Simulation summary

Q: What does r2SCAN+rVV10 give for TiAuZnIn in F-43m?
A: The theoretical electronic band gap is 0.00 eV.

Q: What does TASK give for Li₂PbGeS₃Se in Cm (ε_biax = +1% in the (010) plane)?
A: The theoretical electronic band gap is 3.01 eV.

Task: estimate the HSE06 hybrid DFT result for MgAg₂SnSe₄ in I-42m (ε_biax = +0.5% in the (100) plane).
Answer: theoretical electronic band gap 1.04 eV

Q: What does r2SCAN+rVV10 give for MgHg₄SeTe₄ in Imm2?
A: The theoretical electronic band gap is 0.00 eV.

Q: What does HSE06 hybrid DFT give for HfMoS2Te2 in P-6m2?
A: The theoretical electronic band gap is 0.00 eV.

Q: What does rVV10 give for PbFe₂I₆ in C2/m (keeping the PbMn₂I₆ lattice) (remark: doubtful: two programs disagree under rVV10)?
A: The theoretical electronic band gap is 0.26 eV.

Q: What does r2SCAN meta-GGA give for MgCdSnS₃ in P3m1?
A: The theoretical electronic band gap is 0.93 eV.

Task: estimate the HISS result for ZrNbRu in I4mm.
Answer: theoretical electronic band gap 0.00 eV

Q: What does r2SCAN-L give for Ti3Co in Immm?
A: The theoretical electronic band gap is 0.00 eV.
In the lab, Ti3Co (phase not stated) shows a band gap of 0 eV (a metal, no gap).

Task: estimate the HSE06 hybrid DFT result for cristobalite-type boron arsenate in I-4 ((110) biaxial strain, ε∥ = +2.4%, ε⊥ = 0).
Answer: theoretical electronic band gap 6.74 eV

Task: estimate the rMS-RPBEl result for TaWSe₃S in Pm (ε_biax = +0.75% in the (001) plane).
Answer: theoretical electronic band gap 0.00 eV

Task: estimate the DD-r2SCANH result for Cs2CdH4 in I4/mmm.
Answer: theoretical electronic band gap 3.56 eV

Task: estimate the r2SCAN0 result for Pb₂CdSTe₂ in P-3m1.
Answer: theoretical electronic band gap 1.49 eV

Q: What does r2SCAN meta-GGA give for CoNi₃V₂Si₆ in Fmm2?
A: The theoretical electronic band gap is 0.00 eV.

Task: estimate the HSE06 hybrid DFT result for Cs₃KAu₂P₂ in Pm.
Answer: theoretical electronic band gap 1.40 eV

Q: What does HSE06 hybrid DFT give for RbAg₃TeSe in P3m1?
A: The theoretical electronic band gap is 2.54 eV.

Task: estimate the DFT (PBEsol) result for ZnN₂ in C2/m.
Answer: theoretical electronic band gap 0.00 eV

Task: estimate the HSE06 hybrid DFT result for Sr₂TiGeO₆ in Fm-3m.
Answer: theoretical electronic band gap 4.46 eV

Task: estimate the rSCAN result for TaMoRu₃Co₃ in P4mm.
Answer: theoretical electronic band gap 0.00 eV

Task: estimate the r2SCAN meta-GGA result for LaLuSi2O7 in C2.
Answer: theoretical electronic band gap 5.28 eV

Q: What does DFT-LDA give for TaNi2B2 in I4/mmm (on the lattice of HfNi2B2)?
A: The theoretical electronic band gap is 0.00 eV.

Task: estimate the rMGGAC result for In₂NbVO₈ in P2.
Answer: theoretical electronic band gap 2.50 eV

Task: estimate the PBE0 result for Sc₂SiGeSe₆ in R3 (ε_biax = -1.5% in the (0001) plane).
Answer: theoretical electronic band gap 2.53 eV

Q: What does MS-PBEl give for Ti2WAl5 in Pmmm?
A: The theoretical electronic band gap is 0.00 eV.

Q: What does HSE06 hybrid DFT give for kotulskite (PdTe) in P63/mmc (+2.4% uniaxial strain along [1-100], other dimensions held)?
A: The theoretical electronic band gap is 0.00 eV.
Measurements on unstrained PdTe (P63/mmc) find a band gap of 0 eV (a metal, no gap).

Task: estimate the HSE06 hybrid DFT result for NaGaO2 in R-3m (+3% biaxial strain in the (0001) plane).
Answer: theoretical electronic band gap 4.57 eV

Task: estimate the HSE06+D3(BJ) result for Zr2TiSSe5 in Cm (at 2 GPa).
Answer: theoretical electronic band gap 0.17 eV

Task: estimate the AM05 result for osmium disilicide in Fm-3m (keeping the FeSi₂ lattice).
Answer: theoretical electronic band gap 0.00 eV
Experiment gives unstrained OsSi2 (Cmce) a band gap of 1.4 eV (approximate, from intrinsic conduction, high-temperature resistivity).

Q: What does DFT (PBEsol) give for BaZnBO₃F in P-6 (ε_biax = +1% in the (11-20) plane)?
A: The theoretical electronic band gap is 3.67 eV.
In the lab, unstrained BaZnBO3F (P-6) shows an optical gap of 5.56 eV (UV cut-off).

Q: What does HSE06 hybrid DFT give for ordered CdS₀.₅Se₀.₅ in R3m (ε_biax = +1.5% in the (0001) plane)?
A: The theoretical electronic band gap is 1.65 eV.

Q: What does HSE06 hybrid DFT give for Zr₃Sc₂Zn in P4/mmm?
A: The theoretical electronic band gap is 0.00 eV.

Q: What does GW (G0W0 from HSE06) give for CaClI in C2/m (+3% [001] uniaxial strain, lateral dimensions fixed)?
A: The theoretical electronic band gap is 6.63 eV.